Computed values

[DFT-PBEsol] CdHgSSe (P3m1): lattice constant a = 4.237 Å, lattice constant c = 6.912 Å, density = 6.551 g/cm³, mean distance to the nearest neighbour = 2.563 Å
[DFT-PBEsol] Ni3CdN (Pm-3m): lattice constant a = 3.797 Å, density = 9.176 g/cm³, mean distance to the nearest neighbour = 2.056 Å, shortest distance from N to its first shell of neighbours = 1.899 Å, longest distance from N to its first shell of neighbours = 1.899 Å; vs experiment: a = 3.852 Å (powder)
[DFT-PBEsol] beryllium (P6_3/mmc), uniaxial strain ε = -1.2% along [0001]: lattice constant a = 2.254 Å, lattice constant c = 3.521 Å, density = 1.933 g/cm³, mean distance to the nearest neighbour = 2.189 Å, shortest distance from Be to its first shell of neighbours = 2.189 Å, longest distance from Be to its first shell of neighbours = 2.254 Å; vs experiment: unstrained Be (HCP, P63/mmc): density 1.85 g/cm³ (298 K); unstrained Be (hexagonal, P63/mmc): a = 2.27, c = 3.59 Å
[r2SCAN+D3(BJ)] CdCl2-type cadmium bromide: lattice constant a = 3.992 Å, lattice constant c = 18.87 Å, density = 5.208 g/cm³, mean distance to the nearest neighbour = 2.787 Å; vs experiment: a = 3.95 Å, density 5192 kg/m³, or 5.192 g/cm³ (298 K)
[DFT-PBEsol] hcp hafnium, at a pressure of 1 GPa: lattice constant a = 3.150 Å, lattice constant c = 4.988 Å, density = 13.83 g/cm³, mean distance to the nearest neighbour = 3.087 Å, shortest distance from Hf to its first shell of neighbours = 3.087 Å, longest distance from Hf to its first shell of neighbours = 3.150 Å; vs experiment: Hf (hcp (A3 type), P63/mmc) at ambient pressure: density 13.3 g/cm³ (293 K, X-ray density); Hf (hexagonal, P63/mmc) at ambient pressure: a = 3.188, c = 5.042 Å (293 K)
[DFT-PBEsol] NaCl-type barium oxide, at a pressure of 1.5 GPa: lattice constant a = 5.456 Å, density = 6.272 g/cm³, mean distance to the nearest neighbour = 2.728 Å, shortest distance from Ba to its first shell of neighbours = 2.728 Å, longest distance from Ba to its first shell of neighbours = 2.728 Å, change in volume = -1.823 %; vs experiment: BaO (rock salt, Fm-3m) at ambient pressure: density 5.992 g/cm³ (298 K, X-ray density); BaO (sodium chloride structure, Fm-3m) at ambient pressure: a = 5.52 Å (298 K)
[DFT-PBEsol] rhombohedral Bi (R-3m), at 1 GPa: lattice constant a = 4.506 Å, lattice constant c = 11.47 Å, density = 10.33 g/cm³, mean distance to the nearest neighbour = 3.072 Å, shortest distance from Bi to its first shell of neighbours = 3.072 Å, longest distance from Bi to its first shell of neighbours = 3.400 Å; vs experiment: Bi (hexagonal axes, R-3m) at ambient pressure: a = 4.546, c = 11.862 Å (298 K, asymmetric X-ray film method); Bi (native bismuth, R-3m) at ambient pressure: density 9.8 g/cm³
[DFT-r2SCAN] Si2CSn (Fmm2): lattice constant a = 3.677 Å, lattice constant b = 8.951 Å, lattice constant c = 9.069 Å, density = 4.159 g/cm³, mean distance to the nearest neighbour = 1.994 Å, shortest distance from C to its first shell of neighbours = 1.918 Å
[DFT-PBEsol] hexagonal cadmium selenide, -1% equibiaxial strain in (0001): lattice constant a = 4.264 Å, lattice constant c = 7.095 Å, density = 5.690 g/cm³, mean distance to the nearest neighbour = 2.625 Å, shortest distance from Cd to its first shell of neighbours = 2.625 Å, longest distance from Cd to its first shell of neighbours = 2.635 Å; vs experiment: unstrained CdSe (P63mc): density 5.66 g/cm³; unstrained CdSe (hexagonal, P63mc): a = 4.3, c = 7.011 Å (297 K)
[DFT-PBEsol] tetragonal PTO, at a pressure of 10 GPa: lattice constant a = 3.850 Å, lattice constant c = 3.905 Å, density = 8.697 g/cm³, mean distance to the nearest neighbour = 2.019 Å, shortest distance from Pb to its first shell of neighbours = 2.575 Å, longest distance from Pb to its first shell of neighbours = 2.729 Å; vs experiment: PbTiO3 (tetragonal perovskite, P4mm) at ambient pressure: a = 3.904, c = 4.152 Å (300 K); PbTiO3 (tetragonal, P4mm) at ambient pressure: density 7.94 g/cm³ (calculated from crystal structure)
[DFT-PBEsol] antifluorite magnesium plumbide: lattice constant a = 6.828 Å, density = 5.337 g/cm³, mean distance to the nearest neighbour = 2.957 Å, mean distance from Pb to its 8 nearest neighbours = 2.957 Å; vs experiment: a = 6.81 Å (anti-fluorite, 298 K), density 5.1 g/cm³ (antifluorite)
[DFT-PBEsol] cesium chloride (R-3m): lattice constant a = 5.756 Å, lattice constant c = 7.054 Å, density = 4.143 g/cm³, mean distance to the nearest neighbour = 3.525 Å, mean distance from Cs to its 8 nearest neighbours = 3.526 Å; vs experiment: CsCl (Pm-3m): density 3.988 g/cm³ (single crystal, 298 K)
[DFT-PBEsol] ordered Sn0.5Ge0.5O2 (Cmmm): lattice constant a = 6.449 Å, lattice constant b = 6.561 Å, lattice constant c = 3.061 Å, density = 6.548 g/cm³, mean distance to the nearest neighbour = 1.928 Å
[DFT-PBEsol] 3R-calcium disilicide, at a pressure of 1 GPa: lattice constant a = 3.792 Å, lattice constant c = 15.58 Å, density = 2.471 g/cm³, mean distance to the nearest neighbour = 2.611 Å, shortest distance from Ca to its first shell of neighbours = 3.041 Å, longest distance from Ca to its first shell of neighbours = 3.083 Å; vs experiment: CaSi2 (3-layer polytype, R-3m) at ambient pressure: a = 3.825, c = 15.882 Å (powder X-ray diffraction); CaSi2 (hexagonal, R-3m) at ambient pressure: density 2.456 g/cm³
[DFT-PBEsol] Li2CuSn (F-43m): lattice constant a = 6.215 Å, density = 5.426 g/cm³, mean distance to the nearest neighbour = 2.691 Å; vs experiment: a = 6.279 Å (powder X-ray diffraction)
[DFT-PBEsol] alpha-Ga2O3 (R-3c): lattice constant a = 5.006 Å, lattice constant c = 13.46 Å, density = 6.394 g/cm³, mean distance to the nearest neighbour = 1.932 Å; vs experiment: a = 4.982, c = 13.439 Å (corundum), density 6.44 g/cm³ (corundum, calculated from unit cell)
[DFT-PBEsol] GeSi5 (I-4m2): lattice constant a = 3.868 Å, lattice constant c = 16.40 Å, density = 2.883 g/cm³, mean distance to the nearest neighbour = 2.362 Å
[DFT-PBEsol] Pb3CdS4 (R-3m): lattice constant a = 4.087 Å, lattice constant c = 39.97 Å, density = 7.428 g/cm³, mean distance to the nearest neighbour = 2.864 Å
[DFT-PBEsol] monoclinic zirconium dioxide (P2_1/c): lattice constant a = 5.131 Å, lattice constant b = 5.215 Å, lattice constant c = 5.297 Å, density = 5.856 g/cm³, mean distance to the nearest neighbour = 2.084 Å, β of the conventional cell = 99.58 °; vs experiment: a = 5.147, b = 5.204, c = 5.313 Å (X-ray powder diffraction, on the paper's own axes), density 5.65 g/cm³ (monoclinic)
[DFT-PBEsol] half-Heusler lithium zinc phosphide, at a pressure of 12 GPa: lattice constant a = 5.435 Å, density = 4.274 g/cm³, mean distance to the nearest neighbour = 2.353 Å, shortest distance from Zn to its first shell of neighbours = 2.353 Å, longest distance from Zn to its first shell of neighbours = 2.353 Å, change in volume = -12.11 %; vs experiment: LiZnP (antifluorite type, F-43m) at ambient pressure: a = 5.78 Å
[DFT-PBEsol] nickel trialuminide (R-3m): lattice constant a = 2.836 Å, lattice constant c = 24.50 Å, density = 4.076 g/cm³, mean distance to the nearest neighbour = 2.532 Å; vs experiment: NiAl3 (ε, Pnma): density 3.95 g/cm³
[DFT-PBEsol] Pt7Cu (Fm-3m): lattice constant a = 7.763 Å, density = 20.29 g/cm³, mean distance to the nearest neighbour = 2.745 Å; vs experiment: a = 7.789 Å (diffraction), density 19.958 g/cm³ (kitagohaite, Ca7Ge type, calculated from X-ray cell)
[DFT-PBEsol] CuPt-ordered InAlP2 (R3m): lattice constant a = 4.009 Å, lattice constant c = 19.66 Å, density = 3.709 g/cm³, mean distance to the nearest neighbour = 2.407 Å
[DFT-PBEsol] rock-salt lead telluride: lattice constant a = 6.442 Å, density = 8.318 g/cm³, mean distance to the nearest neighbour = 3.221 Å, mean distance from Te to its 6 nearest neighbours = 3.221 Å; vs experiment: a = 6.44 Å (300 K), density 8242 kg/m³ (cubic, 300 K)